DFT results

At the PBEsol level, Fe3Co4Ge2 (P-3m1) shows a ρ(300 K) of 9.0 μΩ cm.

According to PBEsol+SOC, orthorhombic ditungsten carbide has a ρ(300 K) of 40.0 μΩ cm. In experiments on it, the resistivity is 76 μΩ cm (orthorhombic).

According to r²SCAN, RhPtZn2 (Fm-3m) has a ρ(300 K) of 3.3 μΩ cm.

According to r²SCAN, SrNiGe (Pnma) has a ρ(300 K) of 61.0 μΩ cm.

At the PBEsol level, GdZnSn2 (P4/nmm) shows a ρ(300 K) of 32.0 μΩ cm.

At the r²SCAN level, YCu (Pm-3m) shows a ρ(300 K) of 19.0 μΩ cm.

At the PBEsol+SOC level, Ni2HfGa (Fm-3m) shows a ρ(300 K) of 58.0 μΩ cm.

According to PBEsol+SOC, hP12-WB2 (P63/mmc) has a ρ(300 K) of 12.0 μΩ cm. Measurements on it find a resistivity of 23.49 μΩ cm (polycrystal, 295 K, four-point probe).

At the r²SCAN level, Sc3NiC4 (Immm) shows a ρ(300 K) of 35.0 μΩ cm.

According to PBEsol+SOC, TiP-type hafnium phosphide (P63/mmc) has a ρ(300 K) of 27.0 μΩ cm.

According to r²SCAN, orthorhombic BaNi2P4 has a ρ(300 K) of 22.0 μΩ cm.

At the PBEsol+SOC level, Ti2Ir3In2 (R-3m) shows a ρ(300 K) of 24.0 μΩ cm.

According to r²SCAN, Sc2AlSi2 (P4/mbm) has a ρ(300 K) of 27.0 μΩ cm.

At the PBEsol level, MnCo2Al3 (P4/mmm) shows a ρ(300 K) of 15.0 μΩ cm.

At the r²SCAN level, TiNbP (Pnma) shows a ρ(300 K) of 35.0 μΩ cm.

According to r²SCAN, ZrCo2Si2 (I4/mmm) has a ρ(300 K) of 12.0 μΩ cm.

At the r²SCAN level, KCu4S3 (P4/mmm) shows a ρ(300 K) of 78.0 μΩ cm. When KCu4S3 (P4/mmm) is measured, the resistivity is 250 μΩ cm (298 K).

At the PBEsol+SOC level, alpha-tungsten disilicide shows a ρ(300 K) of 11.0 μΩ cm. Experimentally, WSi2 (I4/mmm) has a resistivity of 70 μΩ cm.

According to r²SCAN, Sm2Pd2Cd (P4/mbm) has a ρ(300 K) of 42.0 μΩ cm.

At the r²SCAN level, Sr2Pd3CuGe4 (P-4m2) shows a ρ(300 K) of 34.0 μΩ cm.

At the r²SCAN level, Sc3GeS2 (Immm) shows a ρ(300 K) of 19.0 μΩ cm.

According to r²SCAN, LuNi2Al3 (P6/mmm) has a ρ(300 K) of 14.0 μΩ cm.

According to r²SCAN, YPdAuSi2 (I-4m2) has a ρ(300 K) of 13.0 μΩ cm.

According to PBEsol+SOC, Rh3Te8 (R-3) has a ρ(300 K) of 68.0 μΩ cm.

According to PBEsol, MnNi3 (I4/mmm) has a ρ(300 K) of 10.0 μΩ cm. In experiments on MnNi3 (ordered fcc, Pm-3m), the resistivity is 30 μΩ cm (atomically ordered, before neutron irradiation).

According to PBEsol+SOC, ThRh2B2C (I4/mmm) has a ρ(300 K) of 13.0 μΩ cm.

According to r²SCAN, HfGe (Fm-3m) has a ρ(300 K) of 24.0 μΩ cm. In experiments on HfGe (Pnma), the resistivity is 160 μΩ cm (polycrystal, 293 K, four-probe).

At the r²SCAN level, LaPtGe (I41md) shows a ρ(300 K) of 120.0 μΩ cm.

At the r²SCAN level, ScZrNi2Al4 (Amm2) shows a ρ(300 K) of 19.0 μΩ cm.

According to r²SCAN, rock-salt YAs (Fm-3m) has a ρ(300 K) of 38.0 μΩ cm.

At the r²SCAN level, DyPtSi (Pnma) shows a ρ(300 K) of 35.0 μΩ cm.

According to r²SCAN, BaSrGa2Si2 (P-3m1) has a ρ(300 K) of 130.0 μΩ cm.